Task: estimate the PBEsol result for CdSnO3 (space group R3c, No. 161).
Answer: stiffness matrix element C33 197.4 GPa, stiffness matrix element C44 72.13 GPa, Γ-point frequency of the computational cell's topmost phonon branch 676.1 cm^-1, polycrystalline Poisson's ratio ν (Hill average) 0.308, longitudinal wave speed cL in a polycrystal 5.900 km/s and S-wave velocity of the polycrystalline material 3.107 km/s
In experiments on CdSnO3 (perovskite structure, Pnma), the longitudinal speed of sound is 6.33 km/s (polycrystal) and the transverse speed of sound is 3.38 km/s (polycrystal).

Task: estimate the PBEsol result for IrIn6 (space group P4/mmm, No. 123) (-3% biaxial strain parallel to (001), zero out-of-plane strain) (remark: without LO-TO splitting).
Answer: top zone-centre optical mode 181 cm^-1

Task: estimate the SG4 result for Ag6Ga (space group C2/m, No. 12).
Answer: calculated energy band gap 0.0 eV

Q: What does PET-OMAD-S (machine-learned potential) give for YPt4CuGa2 (space group P4/mmm, No. 123) (remark: without LO-TO splitting)?
A: The top zone-centre optical mode is 227 cm^-1.

Task: estimate the Stillinger-Weber (force field) result for Cd2HgZnSe4 (space group Cm) (+1.6% biaxial strain in the (001) plane, other dimensions held) (remark: without LO-TO splitting).
Answer: top zone-centre optical mode 294 cm^-1

Q: What does HSE06 give for CsMgAgS2 (space group Cmme, No. 67) (-1.5% isotropic strain within the (010) plane)?
A: The volume per atom is 28 Å3/atom.

Task: estimate the HSE06 result for GaAs (space group P42/mnm) (+2.4% biaxial strain in the (001) plane) (remark: without LO-TO splitting).
Answer: top zone-centre optical mode 273 cm^-1
As measured, unstrained GaAs (F-43m) has a highest zone-centre phonon of 268.2 cm⁻¹ (far-infrared ellipsometry).

Task: estimate the PBEsol result for MgZn4S3Te2 (space group Imm2) (+1% uniaxial strain along [100]) (remark: doubtful).
Answer: average ε∞ 6.858 and static refractive index n(0) averaged over directions 2.619

Task: estimate the MACE-MPA-0 (machine-learned potential) result for Ga4SbAsBi2 (space group I-4, No. 82).
Answer: volume per atom 30 Å3/atom

Q: What does HISS give for alpha-SeO2?
A: The calculated energy band gap is 5.9 eV.

Task: estimate the PBEsol+DMFT result for HfV3Ru4 (space group P4/mmm, No. 123).
Answer: largest lasting magnetic moment of any d shell in the paramagnetic regime 0.917 Bohr magnetons, maximum short-time (τ = 0) d-shell moment 2.053 Bohr magnetons and quasiparticle mass renormalization 1.475

Q: What does PBEsol give for Sr2K2NiO2Se2 (space group I4/mmm, No. 139)?
A: The bulk elastic modulus is 55 GPa.

Task: estimate the HSE06 result for ordered Si0.5Ge0.5O2 (space group P1, No. 1).
Answer: lattice constant a 5.015 angstrom, cell parameter along the b axis 7.488 angstrom, c 7.545 angstrom, mass per unit volume 3.334 g/cm^3, mean nearest-neighbor separation 1.649 angstrom and minimum first-shell coordination distance d_min of Ge 1.726 angstrom

Task: estimate the TM result for ZnAl2SnN4 (space group I-4, No. 82).
Answer: volume per atom 12 Å3/atom

Q: What does PBEsol+DMFT give for WNbO4 (space group Imm2, No. 44)?
A: The calculated energy band gap is 0.0 eV.

Q: What does r2SCAN give for SrCoO6I (space group P312, No. 149) (remark: doubtful)?
A: The hole effective mass (harmonic mean over directions) is 6.931 m_0.

Task: estimate the r2SCAN result for SnGeTe2 (space group Pm).
Answer: Γ-point frequency of the computational cell's topmost phonon branch 146.1 cm^-1 and enthalpy of mixing ΔH_mix from the R3m end members GeTe and SnTe 17.25 meV per atom

Q: What does r2SCAN give for V2NbC2 (space group C2/c, No. 15)?
A: The near-Fermi-level density of states (DOS, window half-width ≈ 0.2 eV) is 0.518 states/eV per atom.

Task: estimate the rSCAN result for LaYV2O8 (space group I-4, No. 82) (remark: doubtful: it includes the strain energy of another functional's geometry).
Answer: ΔHf -3.2 eV atom⁻¹

Task: estimate the EAM (force field) result for Mo6PtAg (space group Pm-3, No. 200).
Answer: bulk elastic modulus 237 GPa

Q: What does r2SCAN+D3(BJ) give for HfSe3 (space group P2_1/m, No. 11) (-1.5% isotropic strain within the (001) plane)?
A: The lattice constant a is 5.317 angstrom, the cell parameter along the b axis is 3.669 angstrom, the c is 9.524 angstrom, the mass per unit volume is 7.489 g/cm^3, the mean nearest-neighbor separation is 2.529 angstrom and the minimum first-shell coordination distance d_min of Hf is 2.701 angstrom.
In the lab, HfSe3 (P21/m) shows a = 5.379 Å (295 K, powder X-ray diffraction, on the paper's own axes).

Task: estimate the r2SCAN+rVV10 result for Pd2GeO6 (space group C2/m, No. 12).
Answer: hole effective mass (harmonic mean over directions) 2.422 m_0

Q: What does TASK give for ZrSiC2 (space group P3m1, No. 156) (-2.4% isotropic strain within the (0001) plane)?
A: The calculated energy band gap is 0.9 eV.

Q: What does rMS-RPBEl give for NaAgIn2S2Te2 (space group C2, No. 5)?
A: The volume per atom is 31 Å3/atom.